Calculated properties

compound	space group	system	expt.	method	average volume per atom [Å3/atom]
InGa3Al2N6	Cm	-1.5% biaxial strain in the (001) plane	-	PET-OMat-S (machine-learned potential)	11.8
Co$_{3}$Au$_{3}$Sn$_{2}$	No. 187	(0001) plane strained biaxially by -1.5%	-	PET-OMat-S (machine-learned potential)	16.2
AlGa$_{3}$N$_{2}$Sb$_{2}$	No. 8	under 3 GPa pressure	-	PBEsol	16.8
InAlB$_{2}$Sb$_{4}$	No. 8	(001) plane strained biaxially by -2%	-	PBEsol	23.9
Mg2Cd3Zn3O8	P3m1	-	-	PBEsol	13.4
AlGa5N6	P31m	-	-	SevenNet-l3i5 (machine-learned potential)	11.5
Bi$_{3}$Sb$_{5}$	No. 160	(0001) plane strained biaxially by -0.75%	-	PBEsol	31.6
PdNiSi$_{4}$	No. 166	under 2.5 GPa pressure	-	PBEsol	14.3
Mn$_{3}$SnC	No. 115	-	-	optB88-vdW	12.4
In$_{2}$PAs	No. 160	under uniaxial strain of +3% in the [11-20] direction	-	LAK	28.7
GeSi2N4	Pm	-1% uniaxial strain along [001]	-	PET-OMAD-S+D3(BJ) (machine-learned potential)	10.9
MoP	I41md	-	MoP (P-6m2): volume = 14.35 Å³/atom (diffraction)	PBE	14.6
RuTiV$_{2}$O$_{8}$	No. 44	-	-	LDA	9.7
Ga$_{2}$Al$_{2}$GeO$_{8}$	No. 12	under 6 GPa pressure	-	PBEsol	10.0
Ti$_{3}$Nb$_{2}$N$_{5}$	No. 166	-	-	PET-MAD-S 1.6 (machine-learned potential)	10.0
CuBeCl$_{4}$	No. 115	-	-	PBE+D3(BJ)	20.7
SrSnF$_{4}$	No. 166	-	-	SevenNet-l3i5 (machine-learned potential)	16.8
SnGeO$_{2}$	No. 8	-	-	rVV10	17.1
Li2AgF3	C2/m	-	-	SevenNet-0+D3(BJ) (machine-learned potential)	10.7
Bi$_{4}$Sb$_{2}$STe$_{8}$	No. 12	-	-	rVV10	34.4
ZrTa$_{3}$Nb$_{4}$N$_{8}$	No. 156	(0001) plane strained biaxially by +1.5%	-	PBE	11.1
SnBi	No. 119	(100) plane strained biaxially by +3.6%	-	PET-OMat-S (machine-learned potential)	32.5
In$_{6}$AlAs$_{4}$Sb$_{3}$	No. 160	(0001) plane strained biaxially by +2%	-	SCAN	31.1
InHF2	P4/mmm	-	-	PET-OMAD-S (machine-learned potential)	16.4